| Formula | Symmetry | experiment | Theory | ΔHf [eV per atom] |
|---|---|---|---|---|
| eta-AuSn4 | Ccce | AuSn4 (Aea2): formation enthalpy = -39.5 kJ/mol (solution calorimetry) | r²SCAN | 0.02 |